Calculated properties

## TlMgSbBr6 (space group P-31m, no. 162)
HSE06 results
theoretical band gap: 2.07 eV

## FeNiCo16 (space group C2/m, no. 12)
r2SCAN results
magnetic moment per atom: 1.83 Bohr magnetons per atom

## Ca2CdPBi (space group Cmc2_1, no. 36), -1.5% [100] uniaxial strain
GW (G0W0@r²SCAN) results
theoretical band gap: 0.95 eV

## Ta2VFe3 (space group R-3m, no. 166), (0001)-plane biaxial strain: +1.5%
PBEsol results
out-of-plane strain ε⊥ for the (0001) orientation: -1.393 %

## MgPd5Al4 (space group P4/mmm, no. 123), (100)-plane biaxial strain: -3%
PBEsol results
remark: doubtful
total energy per atom referenced to zero strain: 10.94 meV/atom

## C2N2 (cyanogen) (space group Pbca, no. 61), (001)-plane biaxial strain: +2%
rev-vdW-DF2 results
V/N: 16.7 Å^3/atom

## Sc3FeGa3Ge2 (space group P-62m, no. 189), (10-10)-plane biaxial strain: -1%
PBEsol results
V/N: 16.4 Å^3/atom

## LaCuCdAs2 (space group P3m1, no. 156)
vdW-DF2 results
V/N: 26.5 Å^3/atom

## Mn7Ni (space group Pmmm, no. 47), (001)-plane biaxial strain: +4.5%, cell clamped out of plane
MEAM (force field) results
total energy per atom referenced to zero strain: 40.53 meV/atom
mean in-plane normal stress in the tension-positive convention: 10.47 GPa

## C2H6Hg2O6S2 (space group C2/c, no. 15), under an applied pressure of 6 GPa
rVV10 results
me*: 0.69 m_0

## Al6Si5 (space group R-3c, no. 167)
r2SCAN results
incompressibility: 82 GPa

## tausonite (strontium titanate)
r2SCAN results
remark: without LO-TO splitting
highest optical phonon frequency at Γ: 533 1/cm
lab value: highest zone-centre phonon 546.1 cm⁻¹ (cubic perovskite, single crystal, 300 K, FTIR reflectivity)

## CdIn2O4 (cadmium indate) (space group P-42m, no. 111)
DD-r²SCANH results
theoretical band gap: 2.62 eV

## Mn2Ir3Ge (space group P6_3/mmc, no. 194)
HSE06 results
remark: not the ground state
magnetic moment per atom: 1.48 Bohr magnetons per atom

## SnSe (tin selenide) (space group P2_1/m, no. 11), -3% [100] uniaxial strain
SOGGA results
theoretical direct gap Eg,dir: 0.280 eV
lab value: unstrained SnSe (orthorhombic (GeS-type, Pnma)): smallest direct gap 1.07 eV (single crystal, 20 K, photoreflectance)

## In2Ga3Al2P7 (space group R3m), +1.5% uniaxial strain along [1-100], other dimensions held
MACE-MPA-0 (machine-learned potential) results
total energy per atom referenced to zero strain: 2.096 meV/atom
uniaxial stress (tension positive): 1.977 GPa

## In4AlP2Sb3 (space group C2, no. 5)
r2SCAN results
distance from indium to the closest atom in its first coordination shell: 2.574 Å
distance from indium to the furthest atom in its first coordination sphere: 2.821 Å

## CoFe (space group P-3m1, no. 164)
r2SCAN results
magnetic moment per atom: 2.35 Bohr magnetons per atom
lab value: CoFe (phase not stated): saturation moment per atom 2.4 μB (293 K)

## 3R-CaGe2 (space group R-3m)
HSE06 results
theoretical band gap: 0.00 eV

## CsNaPo (space group P4/nmm, no. 129)
HSE06 results
theoretical band gap: 2.05 eV

## Co2Ni2Cu3 (space group Imm2, no. 44), under an applied pressure of 8 GPa
HSE06 results
theoretical band gap: 0.00 eV

## NaInHfF6 (space group P312, no. 149), (10-10)-plane biaxial strain: +3%, cell clamped out of plane
GLLB-SC results
remark: doubtful
me*: 1.32 m_0

## Li2InNiF8 (space group Cmmm, no. 65), under an applied pressure of 3 GPa
PBEsol results
largest on-site spin moment: 0.790 Bohr magnetons

## MnPtSe4 (space group C2/m, no. 12)
r²SCAN+rVV10 results
average Se-site bond length (3 nearest neighbors): 2.511 Å